When RbLaSn$_2$O$_6$ (space group P4/mmm) is calculated with PBEsol+D3, the conduction-band effective mass is 0.20 m_0.
We ran PET-OMAD-S (machine-learned potential) on RhCuAl$_4$ (space group P4/mmm) and found that its mean atomic volume is 16.2 Å^3/atom.
When MgSnS$_2$ (space group P4/nmm) (external pressure of 2 GPa) is calculated with LDA, the calculated energy band gap is 0.51 eV.
When Pb2HfSnO6 (space group P4mm) is calculated with PBE, the volumetric mass density is 9.288 g/cc, the average nearest-neighbor distance is 2.160 angstrom, the lattice parameter along the a axis is 5.849 angstrom, the lattice constant c is 4.220 angstrom and the mean first-shell distance at the Sn site is 2.041 angstrom.
When LiBiGe2O6 (space group P4/mmm) (at 6 GPa) is calculated with r2SCAN, the calculated energy band gap is 2.06 eV.
We ran PBE on MnP-type tungsten phosphide (uniaxially strained by -0.5% along [100]) and found that its longest W bond length in the first coordination shell is 2.560 angstrom and its mean transverse strain ε$_{trans}$ is 0.143 %.
When Cu$_2$ScAlO$_4$ (space group C2/m) is calculated with MACE-MPA-0 (machine-learned potential), the bulk modulus B is 149 GPa.
We ran PBEsol on Ca$_2$TiSnO$_6$ (space group P4/mmm) and found that its heat of formation is -2.65 eV/atom.
We ran PBEsol on ordered Si$_{0.5}$Ge$_{0.5}$ (space group C2/m) (under biaxial strain of +0.75% in the (100) plane) (remark: doubtful) and found that its conduction-band effective mass is 0.28 m_0.
We ran r2SCAN on PtCuAl$_3$ (space group P3m1) ((0001) plane strained biaxially by +2%, remaining dimensions unchanged) and found that its density of electronic states g(E) within roughly 0.2 eV on either side of the Fermi level is 0.175 states/eV per atom, its ΔE vs. the undeformed cell is 11.75 meV/atom and its mean biaxial stress (tension positive) is 5.852 GPa.
We ran HSEsol on InGaSc$_2$N$_4$ (space group P$\bar{4}$2m) and found that its calculated smallest direct gap is 3.077 eV.
When NaLi2F3 (space group I4/mmm) is calculated with PBEsol, the mean atomic volume is 9.9 Å^3/atom.
We ran HSE06@PBE on In2SbBr (space group Cm) and found that its calculated smallest direct gap is 0.683 eV.
We ran PBE on TiGe (space group F$\bar{4}$3m) (at the lattice parameters of PbGe) and found that its bulk modulus B is 14 GPa.
We ran PBE on a sheet of As4Se3S3 (+2% uniaxial strain along a shortest lattice vector, other dimensions held) and found that its ΔE vs. the undeformed cell is -0.003 meV/atom and its 2D uniaxial stress σ (positive in tension) is 0.117 N/m.
When CsCNTe (space group Pnma) is calculated with PBE+D3(BJ) (remark: doubtful: it includes the strain energy of another functional's geometry), the heat of formation is -0.21 eV/atom.
We ran Stillinger-Weber (force field) on ordered Cd$_{0.75}$Zn$_{0.25}$S (space group P$\bar{4}$3m) and found that its mean atomic volume is 23.5 Å^3/atom.
We ran PET-MAD-S 1.6 (machine-learned potential) on LaZn$_3$Si$_2$ (space group P6/mmm) and found that its heat of formation is -0.21 eV/atom.
When Ni$_3$Sn$_2$Sb$_2$ (space group C2/m) is calculated with PBE, the minimum first-shell distance around Sn is 2.647 angstrom and the longest Sn bond length in the first coordination shell is 2.973 angstrom.
We ran r2SCAN on Ir2CoAl3 (space group C2/m) (-2.4% uniaxial strain along [010]) and found that its density of electronic states g(E) within roughly 0.4 eV on either side of the Fermi level is 0.221 states/eV per atom, its spin polarisation in the vicinity of the Fermi level is 40.88 % and its largest on-site spin moment is 0.693 μB.
When Ta$_2$O$_5$ (tantalum pentoxide) (space group C2/m) (under biaxial strain of +1% in the (100) plane) is calculated with PBE, the mean atomic volume is 18.8 Å^3/atom. Measurements on unstrained Ta2O5 (Pmmm) find a volume of 12.73 Å³/atom (diffraction).
We ran PBEsol on ordered W$_{0.25}$Mo$_{0.75}$ (space group Pmma) (uniaxially strained by +1.2% along [001]) and found that its density of electronic states g(E) within roughly 0.2 eV on either side of the Fermi level is 0.583 states/eV per atom, its ΔE vs. the undeformed cell is 1.944 meV/atom and its σ (uniaxial, tension positive) is 3.819 GPa.
We ran PBE+D3(BJ) on SiO$_2$ (silica) (space group P3$_2$21) (external pressure of 9 GPa) and found that its enthalpy difference with respect to the P3121 structure is 0.000 meV/atom.
When Si (silicon) (space group Ia$\bar{3}$) (external pressure of 4.5 GPa) is calculated with PBE, the mean atomic volume is 17.6 Å^3/atom. Measurements on Si (Ia-3) at ambient pressure find a volume of 18.26 Å³/atom (diffraction).